DFT results

According to DFT-LDA, In4Ga2P3As3 (Cm) (-3% biaxial strain in the (001) plane) has a cell length a of 17.35 Å, a cell length b of 3.966 Å, a c-axis lattice parameter of 8.355 Å, a density ρ of 5.434 g/cm³, a mean nearest-neighbour (NN) spacing of 2.438 Å and a shortest bond length from As to its first coordination sphere of 2.404 Å.
At the r2SCAN meta-GGA level, ordered RbTa0.5Nb0.5O3 (Pmm2) (at 20 GPa) shows a cell length a of 3.929 Å, a cell length b of 5.556 Å, a c-axis lattice parameter of 5.556 Å, a density ρ of 7.404 g/cm³, a mean nearest-neighbour (NN) spacing of 2.126 Å and a shortest bond length from Nb to its first coordination sphere of 1.961 Å.
According to GGA-PBE, PtNi3GeSi3 (Pm) (-1% biaxial strain in the (010) plane) has a cell length a of 5.289 Å, a cell length b of 3.489 Å, a c-axis lattice parameter of 5.779 Å, a density ρ of 8.222 g/cm³, a mean nearest-neighbour (NN) spacing of 2.336 Å and a shortest bond length from Pt to its first coordination sphere of 2.379 Å.
At the GGA-PBEsol level, Ni6HgSn (R-3m) shows a cell length a of 4.140 Å, a c-axis lattice parameter of 20.31 Å, a density ρ of 11.10 g/cm³ and a mean nearest-neighbour (NN) spacing of 2.513 Å.
At the r2SCAN meta-GGA level, ordered Si0.75Ge0.25O2 (Pmmm) (+0.5% uniaxial strain along [100]) shows a cell length a of 2.738 Å, a cell length b of 5.980 Å, a c-axis lattice parameter of 6.009 Å, a density ρ of 4.809 g/cm³, a mean nearest-neighbour (NN) spacing of 1.784 Å and a shortest bond length from O to its first coordination sphere of 1.766 Å.
According to GGA-PBEsol, PtAg (P63/mmc) has a cell length a of 2.763 Å, a c-axis lattice parameter of 9.458 Å, a density ρ of 16.09 g/cm³, a mean nearest-neighbour (NN) spacing of 2.763 Å and a shortest interatomic distance involving Pt of 2.763 Å.
At the GGA-PBEsol level, Ge2SiC (Pmm2) (at 2.5 GPa) shows a cell length a of 3.514 Å, a cell length b of 3.568 Å, a c-axis lattice parameter of 15.50 Å, a density ρ of 4.751 g/cm³, a mean nearest-neighbour (NN) spacing of 2.140 Å and a shortest bond length from Si to its first coordination sphere of 2.288 Å.
According to r2SCAN meta-GGA, Mg2ZnO3 (C2/m) (C2/m order with 50% unlike pairs) has a cell length a of 15.51 Å, a cell length b of 2.988 Å, a c-axis lattice parameter of 5.172 Å, a density ρ of 4.760 g/cm³, a mean nearest-neighbour (NN) spacing of 2.101 Å and a conventional-cell β of 109.4 deg.
According to PBE+D3(BJ), Sn4S7Se (Pm) (-1.5% uniaxial strain along [100]) has a cell length a of 6.289 Å, a cell length b of 3.702 Å, a c-axis lattice parameter of 11.75 Å, a density ρ of 4.725 g/cm³, a mean nearest-neighbour (NN) spacing of 2.576 Å and a shortest bond length from Sn to its first coordination sphere of 2.561 Å.
According to GGA-PBEsol, Zn5SSe4 (R3m) (+0.5% biaxial strain in the (0001) plane) has a cell length a of 3.962 Å, a c-axis lattice parameter of 48.14 Å, a density ρ of 5.139 g/cm³, a mean nearest-neighbour (NN) spacing of 2.405 Å, a shortest bond length from S to its first coordination sphere of 2.321 Å and a distance from sulfur to the furthest atom in its first coordination sphere of 2.384 Å.
According to DFT-LDA, tetragonal SRO (I4/mcm) (+2.4% uniaxial strain along [110]) has a cell length a of 5.524 Å, a c-axis lattice parameter of 7.650 Å, a density ρ of 6.737 g/cm³, a mean nearest-neighbour (NN) spacing of 2.055 Å, a shortest bond length from O to its first coordination sphere of 1.912 Å and a distance from oxygen to the furthest atom in its first coordination sphere of 2.007 Å. In the lab, unstrained SrRuO3 (orthorhombic, Pnma) shows a density of 6.484 g/cm³.
At the GGA-PBE level, SbInS2Te (Imm2) shows a cell length a of 7.809 Å, a cell length b of 9.077 Å, a c-axis lattice parameter of 9.728 Å, a density ρ of 4.126 g/cm³ and a mean nearest-neighbour (NN) spacing of 2.589 Å.
At the GGA-PBEsol level, ordered K1.5Na0.5TeO3 (P-3) (-1.2% biaxial strain in the (0001) plane) shows a cell length a of 6.024 Å, a c-axis lattice parameter of 6.736 Å, a density ρ of 3.855 g/cm³, a mean nearest-neighbour (NN) spacing of 2.128 Å, a shortest bond length from Te to its first coordination sphere of 1.868 Å and a distance from tellurium to the furthest atom in its first coordination sphere of 1.868 Å.
At the GGA-PBEsol level, CuAlCr4S8 (F-43m) (+2% biaxial strain in the (111) plane) shows a cell length a of 9.896 Å, a density ρ of 3.807 g/cm³, a mean nearest-neighbour (NN) spacing of 2.307 Å, a shortest bond length from Al to its first coordination sphere of 2.275 Å, a distance from aluminum to the furthest atom in its first coordination sphere of 2.299 Å and a strain perpendicular to the (111) plane of -1.627 %. Experimentally, unstrained CuAlCr4S8 (F-43m) has a = 9.941 Å (300 K, synchrotron powder XRD).
According to GGA-PBE, KCuZrS3 (Cmcm) has a cell length a of 3.761 Å, a cell length b of 14.31 Å, a c-axis lattice parameter of 9.816 Å, a density ρ of 3.646 g/cm³ and a mean nearest-neighbour (NN) spacing of 2.502 Å. As measured, it has a = 3.73, b = 13.915, c = 9.754 Å (single crystal, 113 K, single-crystal X-ray diffraction, on the paper's own axes).
At the GGA-PBEsol level, SnMgGe2N4 (Cm) (+2.4% biaxial strain in the (001) plane) shows a cell length a of 9.144 Å, a cell length b of 5.709 Å, a c-axis lattice parameter of 5.111 Å, a density ρ of 5.185 g/cm³, a mean nearest-neighbour (NN) spacing of 1.917 Å and a shortest bond length from N to its first coordination sphere of 1.818 Å.
According to GGA-PBE, GaAlNP (Pmm2) (-0.5% biaxial strain in the (001) plane) has a cell length a of 3.492 Å, a cell length b of 3.555 Å, a c-axis lattice parameter of 4.974 Å, a density ρ of 3.810 g/cm³, a mean nearest-neighbour (NN) spacing of 2.080 Å and a shortest bond length from P to its first coordination sphere of 2.288 Å.
According to GGA-PBEsol, B7N6P (I-4m2) (+0.75% biaxial strain in the (001) plane) has a cell length a of 2.656 Å, a c-axis lattice parameter of 26.27 Å, a density ρ of 3.417 g/cm³, a mean nearest-neighbour (NN) spacing of 1.611 Å, a shortest bond length from B to its first coordination sphere of 1.587 Å and a distance from boron to the furthest atom in its first coordination sphere of 1.596 Å.
According to GGA-PBE, Nb2FeNiS2 (Pm) (remark: doubtful) has a cell length a of 4.806 Å, a cell length b of 3.572 Å, a c-axis lattice parameter of 5.188 Å, a density ρ of 6.800 g/cm³, a mean nearest-neighbour (NN) spacing of 2.326 Å and a conventional-cell β of 91.80 deg.
At the GGA-PBE level, a sheet of CaSnO2 shows a cell length a of 4.413 Å, a cell length b of 7.298 Å, a mean nearest-neighbour (NN) spacing of 2.157 Å, a thickness t measured between outermost atomic centres of 2.027 Å, a shortest bond length from Sn to its first coordination sphere of 2.115 Å and a distance from tin to the furthest atom in its first coordination sphere of 2.336 Å.
According to GGA-PBE, CdHgZnS3 (P3m1) (-1% biaxial strain in the (0001) plane) has a cell length a of 4.047 Å, a c-axis lattice parameter of 10.17 Å, a density ρ of 5.464 g/cm³, a mean nearest-neighbour (NN) spacing of 2.458 Å, a shortest bond length from Zn to its first coordination sphere of 2.343 Å and a distance from zinc to the furthest atom in its first coordination sphere of 2.439 Å.
At the GGA-PBE level, SrTb2Fe6As6 (Immm) shows a cell length a of 3.991 Å, a cell length b of 10.30 Å and a c-axis lattice parameter of 12.00 Å.
According to GGA-PBEsol, HfO2 (hafnium oxide) (Pca21) (+1.5% biaxial strain in the (001) plane) has a cell length a of 5.283 Å, a cell length b of 5.073 Å, a c-axis lattice parameter of 4.975 Å, a density ρ of 10.49 g/cm³, a mean nearest-neighbour (NN) spacing of 2.065 Å and a shortest bond length from Hf to its first coordination sphere of 2.039 Å. In experiments on unstrained HfO2 (phase not stated), the density is 10.01 g/cm³.
According to GGA-PBEsol, Zn5SeTe4 (I-4) has a cell length a of 9.458 Å, a c-axis lattice parameter of 5.981 Å, a density ρ of 5.688 g/cm³ and a mean nearest-neighbour (NN) spacing of 2.540 Å.
According to GGA-PBE, BaSnO2 (P4mm) (-2.25% biaxial strain in the (001) plane) has a cell length a of 4.177 Å, a density ρ of 6.072 g/cm³, a mean nearest-neighbour (NN) spacing of 2.320 Å, a shortest bond length from Sn to its first coordination sphere of 2.223 Å, a distance from tin to the furthest atom in its first coordination sphere of 2.223 Å and a strain perpendicular to the (001) plane of 6.274 %.
According to r2SCAN meta-GGA, Ta2O5 (tantalum pentoxide) (Cmmm) (+0.8% uniaxial strain along [100]) has a cell length a of 3.876 Å, a cell length b of 13.00 Å, a c-axis lattice parameter of 3.863 Å, a density ρ of 7.538 g/cm³, a mean nearest-neighbour (NN) spacing of 1.939 Å and a shortest bond length from O to its first coordination sphere of 1.903 Å. In the lab, unstrained Ta2O5 (rhombic) shows a density of 8.2 g/cm³.
According to GGA-PBEsol, ordered PbZr0.5Ti0.5O3 (I4mm) has a cell length a of 5.664 Å, a c-axis lattice parameter of 8.313 Å, a density ρ of 8.089 g/cm³, a mean nearest-neighbour (NN) spacing of 2.046 Å and a shortest interatomic distance involving Pb of 2.537 Å.
At the GGA-PBE level, TaNb2N3 (Amm2) shows a cell length a of 5.584 Å, a cell length b of 2.976 Å, a c-axis lattice parameter of 15.48 Å, a density ρ of 10.55 g/cm³ and a mean nearest-neighbour (NN) spacing of 2.208 Å.
According to r2SCAN+rVV10, Mn2P2S3Se3 (R3) (+0.5% biaxial strain in the (0001) plane) has a cell length a of 6.229 Å, a c-axis lattice parameter of 19.64 Å, a density ρ of 3.811 g/cm³, a mean nearest-neighbour (NN) spacing of 2.213 Å, a shortest bond length from Mn to its first coordination sphere of 2.614 Å and a distance from manganese to the furthest atom in its first coordination sphere of 2.719 Å.
According to DFT-LDA, a sheet of WReS4 (+2% uniaxial strain in its plane, at right angles to a shortest lattice vector) has a cell length a of 3.054 Å, a cell length b of 5.522 Å, a mean nearest-neighbour (NN) spacing of 2.369 Å, a thickness t measured between outermost atomic centres of 3.265 Å, a shortest bond length from S to its first coordination sphere of 2.357 Å and a distance from sulfur to the furthest atom in its first coordination sphere of 2.441 Å.
According to GGA-PBEsol, IrPtNi6Si8 (Pm) (-1.2% biaxial strain in the (001) plane) has a cell length a of 5.135 Å, a cell length b of 3.348 Å, a c-axis lattice parameter of 11.55 Å, a density ρ of 8.063 g/cm³, a mean nearest-neighbour (NN) spacing of 2.289 Å and a shortest bond length from Pt to its first coordination sphere of 2.355 Å.
At the GGA-PBEsol level, NbOTe (Pmn21) shows a cell length a of 3.531 Å, a cell length b of 5.366 Å, a c-axis lattice parameter of 5.583 Å, a density ρ of 7.426 g/cm³, a mean nearest-neighbour (NN) spacing of 2.288 Å and a shortest bond length from O to its first coordination sphere of 2.038 Å.